Calculated properties

HSEsol gives 2H β-gallium(II) selenide (+1.6% biaxial strain in the (0001) plane, other dimensions held) a theoretical band gap of 1.30 eV. As measured, unstrained GaSe (hexagonal, P63/mmc) has a band gap of 2.09 eV.

HSE06@PBE predicts that F2H4N2Sn (space group C2/m) (+1.5% shear strain between [001] and [010]) has a theoretical band gap of 4.59 eV.

DFT (LDA) predicts that gamma-TiAl (space group P4/mmm) (at 3 GPa) has a theoretical band gap of 0.00 eV. In the lab, TiAl (phase not stated) at ambient pressure shows a band gap of 0 eV (metallic, no gap).

DFT-PBEsol gives fcc lutetium a theoretical band gap of 0.00 eV. In the lab, Lu (P63/mmc) shows a band gap of 0 eV (a metal, no gap).

revTPSS gives Cd6S5Te (space group P3m1) a theoretical band gap of 0.00 eV.

DFT-PBE predicts that Au4Ru (space group R-3m) (+0.75% biaxial strain in the (0001) plane) has a theoretical band gap of 0.00 eV.

hybrid DFT (HSE06) gives As3In4P (space group P-43m) a theoretical band gap of 0.39 eV.

HSEsol predicts that MgTiO3 (space group P4mm) (at 5 GPa) has a theoretical band gap of 4.39 eV. In the lab, MgTiO3 (R-3) at ambient pressure shows a band gap of 3.7 eV (298 K).

rev-vdW-DF2 predicts that S3SeW2 (space group Pmm2) (+2% uniaxial strain along [001]) has a theoretical band gap of 0.81 eV.

PW91+U gives MoO6Te (space group P4/mmm) a theoretical band gap of 0.00 eV.

DFT-PBEsol gives BeHgTe4Zn2 (space group C2) a theoretical band gap of 0.93 eV.

DFT (LDA) predicts that Pb2SeTe (space group Pmc21) (+3% biaxial strain in the (100) plane, other dimensions held) has a theoretical band gap of 0.47 eV. Experiment gives unstrained PbSe0.5Te0.5 (alloy, Fm-3m) a band gap of 0.3 eV (300 K, optical gap).

hybrid DFT (HSE06) gives BrClI2In4 (space group Cm) (at 1 GPa) a theoretical band gap of 1.15 eV.

PBE0 predicts that Al2Mg3N4 (space group C2/c) (+3% uniaxial strain along [001], other dimensions held) has a theoretical band gap of 4.37 eV.

hybrid DFT (HSE06) gives Be2BiCl (space group P3m1) a theoretical band gap of 0.00 eV.

RPBE gives half-Heusler lanthanum platinum bismuthide (space group F-43m) a theoretical band gap of 0.00 eV.

HSE06@PBE predicts that GeSi3O8 (space group P321) (-1% biaxial strain in the (0001) plane) has a theoretical band gap of 6.45 eV.

DFT-PBEsol gives Co2RhRu (space group Cm) (+2% biaxial strain in the (010) plane) a theoretical band gap of 0.00 eV.

HSE06@PBE predicts that gallium(III) arsenide (GaAs) (space group R-3m) has a theoretical band gap of 0.75 eV. Measurements on GaAs (zincblende, F-43m) find a band gap of 1.43 eV.

DFT-PBEsol predicts that Sr2ZrRuO6 (space group C2/m) (-0.75% uniaxial strain along [100]) has a theoretical band gap of 0.00 eV.

DFT-PBE gives PtSn4 (space group Ccce) (+1.5% biaxial strain in the (001) plane) a theoretical band gap of 0.00 eV. Experimentally, unstrained PtSn4 (orthorhombic PtSn4 type, Ccce) has a band gap of 0 eV (metallic, no gap).

DFT-PBE gives PtPd (space group I41/amd) a theoretical band gap of 0.00 eV.

DFT-PBEsol gives Fe3La2Ru3Si4 (space group P2/m) (-1.5% uniaxial strain along [010], other dimensions held) a theoretical band gap of 0.00 eV.

PBE0@PBE gives GeN8Si3Sn2 (space group Pm) (-3% biaxial strain in the (010) plane, other dimensions held) a theoretical band gap of 4.21 eV.

DFT (LDA) predicts that SnSi3Ge4 (space group Amm2) (-3% biaxial strain in the (001) plane) has a theoretical band gap of 0.00 eV.

r2SCAN+D3(BJ) gives germanium(IV) nitride (Ge3N4) (space group P31c) a theoretical band gap of 2.85 eV.

DFT-PBEsol predicts that C2SiTa3 (space group P63/mmc) (-1% biaxial strain in the (0001) plane) has a theoretical band gap of 0.00 eV.

PBEsol+D3(BJ) predicts that GaIn2SeTe2 (space group Immm) (-3% uniaxial strain along [010]) has a theoretical band gap of 0.00 eV.

DFT (r2SCAN) gives Cl3CsIRb3 (space group Pm-3m) (+2% uniaxial strain along [110]) a theoretical band gap of 4.91 eV.

HSE06@PBE gives SiC (space group R-3m) (+0.8% uniaxial strain along [11-20]) a theoretical band gap of 1.25 eV. When unstrained SiC (4H, P63mc) is measured, the band gap is 3.26 eV (below 5 K).

DFT-PBE gives B1 cesium fluoride a theoretical band gap of 5.30 eV. In experiments on it, the band gap is 9.8 eV (single crystal, direct).

DFT-PBEsol predicts that BiCdPSn (space group R3m) (on the lattice of CdSnPSb) has a theoretical band gap of 0.00 eV.